{"formula": "monoclinic Ca2GeF8", "sg": "C2/m", "xc": "evGW0@r²SCAN", "theoretical lowest direct band-gap energy E_dir [eV]": 10.80}
{"formula": "cubic Cs2PdH6 (cesium palladium hydride)", "sg": "Fm-3m", "xc": "SOGGA", "remark": "without LO-TO splitting", "top zone-centre optical mode [cm-1]": 1951}
{"formula": "tetragonal Y2MnPd4As3 (yttrium manganese palladium arsenide)", "sg": "P-4m2", "xc": "DFT-PBEsol", "magnetic moment per atom [μ_B/atom]": 0.44}
{"formula": "monoclinic VFe5S8 (vanadium iron sulfide)", "sg": "Pm", "case": "-2.4% biaxial strain parallel to (001)", "xc": "DFT-r2SCAN", "maximum distance from S to its first-shell neighbors [Å]": 2.408, "lattice strain Δd/d0 of the (001) planes [%]": 2.270}
{"formula": "zinc-blende magnesium selenide", "xc": "DFT-PBEsol", "bulk elastic modulus [GPa]": 48, "measured": "MgSe (Fm-3m): bulk modulus = 62.8 GPa (powder, energy-dispersive X-ray diffraction under pressure)"}
{"formula": "Mg2RhCuO6", "sg": "R3", "xc": "DFT-r2SCAN", "volume [Å^3/atom]": 9.9}
{"formula": "monoclinic Zn2CdPb4STe6", "sg": "Cm", "xc": "PET-MAD-S 1.6 (machine-learned potential)", "lowest zone-center optical phonon frequency (negative if imaginary) [cm-1]": 26.10}
{"formula": "rhombohedral GaBN2", "sg": "R3m", "xc": "DFT-PBEsol", "remark": "without LO-TO splitting", "top zone-centre optical mode [cm-1]": 1168}
{"formula": "tetragonal SrRu2Pb2 intermetallic", "sg": "I4/mmm", "xc": "DFT-HSE06", "theoretical VBM–CBM gap [eV]": 0.00}
{"formula": "hexagonal MoAu7 intermetallic", "sg": "P-6m2", "xc": "DFT-HSE06", "bulk elastic modulus [GPa]": 163}
{"formula": "tetragonal Sc5MnPd4 intermetallic", "sg": "P4/mmm", "case": "spin-restricted", "xc": "MS0", "density of states within about 0.4 eV of the Fermi energy [states/eV per atom]": 0.786}
{"formula": "tetragonal Ca2CuAgMnO2S2", "sg": "I-4m2", "xc": "PET-OMat-S (machine-learned potential)", "remark": "without LO-TO splitting", "top zone-centre optical mode [cm-1]": 608}
{"formula": "argutite (germanium oxide)", "case": "under uniaxial strain of +1% in the [100] direction, other dimensions fixed", "xc": "DFT-r2SCAN", "strain energy [meV per atom]": 0.617, "applied uniaxial stress (σ > 0 for tension) [GPa]": 3.285}
{"formula": "UReB3", "sg": "P63/mmc", "case": "+2.4% biaxial strain in the (0001) plane", "xc": "DFT-r2SCAN", "density of states within about 0.2 eV of the Fermi energy [states/eV per atom]": 0.753, "strain energy [meV per atom]": 25.12, "mean in-plane stress σ∥ (positive = tensile) [GPa]": 14.05}
{"formula": "cubic Sr2ZrTaO6 (strontium zirconium tantalum oxide)", "sg": "Fm-3m", "case": "-1.5% [110] uniaxial strain", "xc": "OFR2", "density of states within about 0.2 eV of the Fermi energy [states/eV per atom]": 0.196}
{"formula": "tetragonal TbOF", "sg": "P4/nmm", "xc": "DFT-PBEsol", "density of states within about 0.2 eV of the Fermi energy [states/eV per atom]": 2.244, "spin polarization P close to the Fermi level [%]": -100, "maximum local spin moment [μB]": 5.822}
{"formula": "triclinic C8H14O4", "sg": "P1", "case": "-1% biaxial strain parallel to (010)", "xc": "rVV10", "remark": "doubtful: the cell may not be fully relaxed", "electron effective mass m* [mₑ]": 6.64}
{"formula": "Si3Ge5O16", "sg": "P1", "case": "at 1.5 GPa", "xc": "DFT-r2SCAN", "volume [Å^3/atom]": 12.3}
{"formula": "orthorhombic PtNi intermetallic", "sg": "Pmmn", "xc": "DFT-r2SCAN", "magnetic moment per atom [μ_B/atom]": 0.62, "measured": "Ni0.5Pt0.5 (alloy, Fm-3m): saturation moment per atom = 0.22 μB (average moment per atom)"}
{"formula": "tetragonal Co4Zn intermetallic", "sg": "I4/m", "case": "↑↑ spin arrangement", "xc": "DFT-PBEsol", "lattice parameter a [Å]": 5.540, "cell length c [Å]": 3.518, "calculated density [g/cc]": 9.261, "mean NN distance [Å]": 2.428}
{"formula": "tetragonal Ti8Fe2InGa5 intermetallic", "sg": "I4/mmm", "xc": "DFT-PBEsol", "density of states within about 0.4 eV of the Fermi energy [states/eV per atom]": 0.786}
{"formula": "AgNaIn2Te4", "sg": "I-42m", "xc": "MS2", "theoretical lowest direct band-gap energy E_dir [eV]": 0.558}
{"formula": "tetragonal NbCo4Al3 intermetallic", "sg": "P4/mmm", "xc": "DFT-r2SCAN", "calculated density [g/cc]": 7.145, "mean NN distance [Å]": 2.460, "lattice parameter a [Å]": 2.787, "cell length c [Å]": 12.26, "average nearest-neighbor distance at the 8-coordinate Nb site [Å]": 2.684}
{"formula": "NbIrAgAl", "sg": "P42/mmc", "xc": "DFT-r2SCAN", "E_f [eV atom⁻¹]": -0.22}
{"formula": "CsCl-type cobalt monosilicide", "sg": "Pm-3m", "case": "under uniaxial strain of +1.6% in the [001] direction, other dimensions fixed", "xc": "GW (G0W0 from PBEsol)", "density of states within about 0.2 eV of the Fermi energy [states/eV per atom]": 0.795, "spin polarization P close to the Fermi level [%]": -56.45}
{"formula": "triclinic C2H6N10S2", "sg": "P-1", "case": "at a pressure of 1.5 GPa", "xc": "HSE06+D3(BJ)", "remark": "without LO-TO splitting", "top zone-centre optical mode [cm-1]": 3112}
{"formula": "villiaumite (sodium fluoride)", "xc": "HSE06@PBE", "theoretical lowest direct band-gap energy E_dir [eV]": 8.512, "measured": "band gap = 11.5 eV (approximate value)"}
{"formula": "monoclinic Cd2HgS2Te", "sg": "Cm", "case": "at a pressure of 3 GPa", "xc": "DFT-HSE06", "lattice parameter a [Å]": 14.13, "b-axis lattice constant [Å]": 4.259, "cell length c [Å]": 5.989, "calculated density [g/cc]": 6.279, "mean NN distance [Å]": 2.558, "minimum first-shell coordination distance d_min of Hg [Å]": 2.538}
{"formula": "tetragonal CrNi2Rh intermetallic", "sg": "P4/mmm", "xc": "revTPSS", "theoretical VBM–CBM gap [eV]": 0.00}
{"formula": "tetragonal MnRu3Co intermetallic", "sg": "I4mm", "xc": "DFT-r2SCAN", "remark": "not the ground state; doubtful", "density of states within about 0.2 eV of the Fermi energy [states/eV per atom]": 1.011, "spin polarization P close to the Fermi level [%]": 5.03, "maximum local spin moment [μB]": 3.705}
{"formula": "orthorhombic ordered Zn0.75Hg0.25Se", "sg": "Fmm2", "case": "atomic ordering with Amm2 symmetry", "xc": "TASK", "theoretical VBM–CBM gap [eV]": 1.79}
{"formula": "cubic TaPd7 intermetallic", "sg": "Fm-3m", "xc": "SevenNet-0 (machine-learned potential)", "E_f [eV atom⁻¹]": -0.28}